Q: What does GGA-PBE give for As1 Ca1 Mn2 P1 [P3m1, No. 156] (under 2 GPa pressure)?
A: The largest spin moment on one atom is 3.349 μB.

Q: What does BLYP give for Cl2 Cu1 F1 V1 [C2/m, No. 12]?
A: The largest spin moment on one atom is 2.694 μB.

Q: What does PBE+U give for Cs1 O6 V1 W1 [Imma, No. 74]?
A: The largest spin moment on one atom is 0.000 μB.

Task: estimate the r2SCAN meta-GGA result for Rb3CrBr6 [I4/mmm].
Answer: largest spin moment on one atom 3.001 μB

Q: What does PBE+U give for Al2 Bi2 Cr2 O9 [Pbam, No. 55]?
A: The largest spin moment on one atom is 2.900 μB.

Q: What does r2SCAN meta-GGA give for Cs2 F12 Ge1 Mn3 [R3̄m, No. 166]?
A: The largest spin moment on one atom is 4.610 μB.

Task: estimate the GGA-PBE result for Cr8 Pd1 Sb4 Si2 [I4̄2m, No. 121].
Answer: largest spin moment on one atom 1.400 μB

Task: estimate the PBE+U result for Cd1 Mn5 O8 [F222, No. 22].
Answer: largest spin moment on one atom 4.570 μB

Task: estimate the GGA-PBEsol result for rhombohedral neodymium oxyfluoride (-1.5% isotropic strain within the (0001) plane).
Answer: largest spin moment on one atom 2.829 μB, energy relative to the unstrained cell 4.889 meV/atom and mean in-plane stress, positive in tension -3.402 GPa

Q: What does rSCAN give for Fe3 O6 Se1 [R3, No. 146] (fixed Fe₃SO₆ cell)?
A: The largest spin moment on one atom is 3.888 μB.

Task: estimate the GGA-PBEsol result for Li8 O6 V1 [R3̄, No. 148] (+0.75% isotropic strain within the (0001) plane).
Answer: largest spin moment on one atom 0.803 μB, energy relative to the unstrained cell 0.641 meV/atom and mean in-plane stress, positive in tension 1.670 GPa

Q: What does PBE+U give for As2 O7 V2 [P2₁/c, No. 14]?
A: The largest spin moment on one atom is 2.680 μB.

Q: What does HSE06 hybrid DFT give for B1 Co6 N1 Zn2 [P4/mmm, No. 123]?
A: The largest spin moment on one atom is 1.568 μB.

Q: What does GGA-PBEsol give for MnSe (manganese selenide) [R3̄m, No. 166] (-0.75% isotropic strain within the (0001) plane)?
A: The largest spin moment on one atom is 4.059 μB.

Q: What does DFT-LDA give for Cs2Cu2Cl3Br3 [Cm] (+1.6% uniaxial strain along [010], other dimensions held)?
A: The largest spin moment on one atom is 0.000 μB.

Q: What does LAK give for LiMg2Co3O8 [R3m]?
A: The largest spin moment on one atom is 2.636 μB.

Q: What does GGA-PBE give for spinel cobalt rhodite (under 2 GPa pressure)?
A: The largest spin moment on one atom is 2.241 μB.
As measured, CoRh2O4 (cubic spinel, Fd-3m) at ambient pressure has an ordered moment of 3.11 μB (for Co, 4 K, neutron powder diffraction).

Task: estimate the GGA-PBEsol result for Ni₃TeO₆ (nickel orthotellurate) [R3, No. 146] (remark: not the ground state).
Answer: largest spin moment on one atom 1.557 μB
Measurements on it find an ordered moment of 1.93 μB (for Ni, taken as equal on the three Ni sites, at 1.5 K, by neutron diffraction, on a powder).

Task: estimate the GGA-PBE result for NiTiO₃ (nickel titanate) [R3c, No. 161] (+2% isotropic strain within the (0001) plane).
Answer: largest spin moment on one atom 1.451 μB, energy relative to the unstrained cell 6.886 meV/atom and mean in-plane stress, positive in tension 5.647 GPa
In experiments on unstrained NiTiO3 (trigonal, R-3), the ordered moment is 2.2 μB (for Ni, 4.2 K).

Task: estimate the GGA-PBE result for Cu2 Fe1 Sb2 W1 [P4mm, No. 99] (under uniaxial strain of +4.5% in the [110] direction).
Answer: largest spin moment on one atom 1.944 μB

Q: What does GGA-PBE give for Cr3Ni2Ge [I-42d]?
A: The largest spin moment on one atom is 2.740 μB.

Q: What does r2SCAN meta-GGA give for Cu1 F12 Fe1 Rh2 [P1̄, No. 2]?
A: The largest spin moment on one atom is 3.995 μB.

Q: What does DFT-LDA give for HCrO2 [Pnma]?
A: The largest spin moment on one atom is 2.808 μB and the energy relative to the Cmcm structure is -26.24 meV/atom.

Q: What does HSE06 hybrid DFT give for Cl6 Cs2 Ho1 K1 [Fm3̄m, No. 225]?
A: The largest spin moment on one atom is 3.934 μB.

Task: estimate the r2SCAN meta-GGA result for Co2 K3 Na11 O9 [P3, No. 143].
Answer: largest spin moment on one atom 2.580 μB

Q: What does HSE06 hybrid DFT give for F8 Mn1 Ni3 [P2/m, No. 10]?
A: The largest spin moment on one atom is 4.613 μB.

Task: estimate the PBE+U result for F5 Fe1 Mg1 [C2/c, No. 15].
Answer: largest spin moment on one atom 4.440 μB

Task: estimate the r2SCAN meta-GGA result for MnAl2O4 spinel [Fd-3m] (-0.8% biaxial strain in the (001) plane).
Answer: largest spin moment on one atom 4.436 μB, energy relative to the unstrained cell 1.107 meV/atom and mean in-plane stress, positive in tension -2.086 GPa
In experiments on unstrained MnAl2O4 (cubic, Fd-3m), the ordered moment is 3.91 μB (for Mn, 4.2 K).

Q: What does GGA-PBEsol give for CrO (chromium(II) oxide) [P4₂/mmc, No. 131] (-1.6% isotropic strain within the (001) plane)?
A: The largest spin moment on one atom is 2.969 μB, the energy relative to the unstrained cell is 2.094 meV/atom and the mean in-plane stress, positive in tension is -1.709 GPa.

Task: estimate the GGA-PBEsol result for Ba1 Fe2 Hf1 O6 [R3, No. 146] (-1.2% isotropic strain within the (0001) plane).
Answer: largest spin moment on one atom 3.644 μB, energy relative to the unstrained cell 3.486 meV/atom and mean in-plane stress, positive in tension -3.678 GPa

Q: What does r2SCAN meta-GGA give for Mn1 Na2 O4 V1 [C2/m, No. 12]?
A: The largest spin moment on one atom is 4.380 μB.

Task: estimate the GGA-PBE result for Ni1 Pt2 Sb2 [Ibam, No. 72].
Answer: largest spin moment on one atom 0.000 μB